DFT results

NaCl-type ytterbium monosulfide
functional: SCAN
unit cell dimension a: 5.522 Å
lab value: a = 5.695 Å (polycrystal, 300 K, X-ray diffraction)

AuCu3-type YPd₃
functional: revTPSS
E_f: -0.8 eV atom⁻¹
lab value: formation enthalpy -316 kJ/mol, or -0.8188 eV/atom (direct synthesis calorimetry)